Stillinger-Weber (force field) predicts that Cd₃Zn₃STe₅ (space group P3m1) has a bulk modulus B0 of 49 GPa. MACE-MPA-0 (machine-learned potential) gives Ca₂TiSnO₆ (space group Pmm2) a bulk modulus B0 of 102 GPa. PET-OMat-S (machine-learned potential) gives PtCo₅Si₃ (space group Amm2) a bulk modulus B0 of 186 GPa. RPBE predicts that MnAg (space group Pm-3m) (on the lattice of CdAg) has a bulk modulus B0 of 32 GPa. Stillinger-Weber (force field) gives Cd4SSe2Te (space group Pm) a bulk modulus B0 of 52 GPa. EAM (force field) gives Ti₂MoCu₃ (space group P3m1) (remark: doubtful: it relaxed to a cell whose proportions differ from the given one's by over 8%) a bulk modulus B0 of 100 GPa. Experiment gives AlAs (F-43m) a bulk modulus of 78.1 GPa. GFN1-xTB (tight binding) predicts that WZ AlAs has a bulk modulus B0 of 67 GPa. PET-OMat-S (machine-learned potential) gives FeCoPtNi (space group Pmmm) a bulk modulus B0 of 179 GPa. PET-MAD-S 1.6 (machine-learned potential) predicts that In₄As₃N (space group P4̄3m) (remark: doubtful: differences from other cells or methods may come from unequal k-meshes, smearings or other settings) has a bulk modulus B0 of 69 GPa. PET-OMAD-S (machine-learned potential) predicts that Pt₄GeSi₃ (space group Cmc2₁) has a bulk modulus B0 of 180 GPa. DFT (PBE) gives cubic SrSnO3 (space group Pm-3m) a bulk modulus B0 of 142 GPa. Measurements on GaN (Fm-3m) find a bulk modulus of 208 GPa (rock salt, high-pressure phase, bulk sample, high-pressure X-ray diffraction). r2SCAN meta-GGA predicts that NaCl-type GaN has a bulk modulus B0 of 239 GPa. DFT (PBE) gives Sn₅C₃ (space group P4̄3m) a bulk modulus B0 of 79 GPa. PBE+D3(BJ) predicts that rock-salt CuO has a bulk modulus B0 of 194 GPa. MACE-MPA-0 (machine-learned potential) predicts that NbSnC2 (space group P-4m2) has a bulk modulus B0 of 88 GPa. r2SCAN+D3(BJ)-ATM predicts that In₃GaAs₃P (space group Amm2) has a bulk modulus B0 of 65 GPa. MACE-MPA-0 (machine-learned potential) predicts that ZrTi3N4 (space group Pm-3m) has a bulk modulus B0 of 248 GPa. PET-OMAD-S (machine-learned potential) gives TaMoN₂ (space group P6̄m2) a bulk modulus B0 of 331 GPa. As measured, CdAl2Se4 (I-4) has a bulk modulus of 52.1 GPa (at room temperature, by high-pressure x-ray diffraction). PET-OMat-S (machine-learned potential) predicts that spinel CdAl₂Se₄ (lattice parameters set to CdCr₂Se₄ values) has a bulk modulus B0 of 71 GPa. In experiments on GaAs (F-43m), the bulk modulus is 75 GPa (cubic). rSCAN gives zinc-blende GaAs (space group F-43m) a bulk modulus B0 of 74 GPa. DFT (PBEsol) predicts that Al3AsSb2 (space group P3m1) has a bulk modulus B0 of 58 GPa. PET-MAD-S 1.6 (machine-learned potential) predicts that Cs₂RbBiH₆ (space group Fm3̄m) has a bulk modulus B0 of 16 GPa. DFT (PBEsol) gives CSi₅ (space group Imm2) a bulk modulus B0 of 116 GPa. SevenNet-0+D3(BJ) (machine-learned potential) gives Mg2PBr (space group R3m) (on the lattice of Mg2AsBr) a bulk modulus B0 of 21 GPa. MACE-MPA-0 (machine-learned potential) predicts that Gd2CoGa4Al4 (space group P4/mmm) has a bulk modulus B0 of 80 GPa. PET-OMAD-S (machine-learned potential) gives LiCd (space group Fd3̄m) (lattice parameters set to LiAl values) a bulk modulus B0 of 75 GPa. PET-OMAD-S (machine-learned potential) predicts that HfTiVN3 (space group P-3m1) has a bulk modulus B0 of 273 GPa. EAM (force field) predicts that W2PtAl5 (space group P4/mmm) has a bulk modulus B0 of 123 GPa. SevenNet-0 (machine-learned potential) gives YScGaN₃ (space group Imm2) a bulk modulus B0 of 188 GPa. SevenNet-l3i5 (machine-learned potential) gives KBiNb₂O₆ (space group P4/mmm) a bulk modulus B0 of 155 GPa. SevenNet-0 (machine-learned potential) gives AlIn₂GaO₆ (space group R3) a bulk modulus B0 of 176 GPa. DFT (PBE) predicts that fluorite-type AuGa₂ has a bulk modulus B0 of 62 GPa.